NiCrO4 (Cmcm): calculated and measured properties

### Highest zone-center phonon (calculated without LO-TO splitting)
| source | value | notes |
|---|---|---|
| r²SCAN+U | 992 cm⁻¹ | calculated |
| lab | 925 cm⁻¹ | powder, infrared absorption |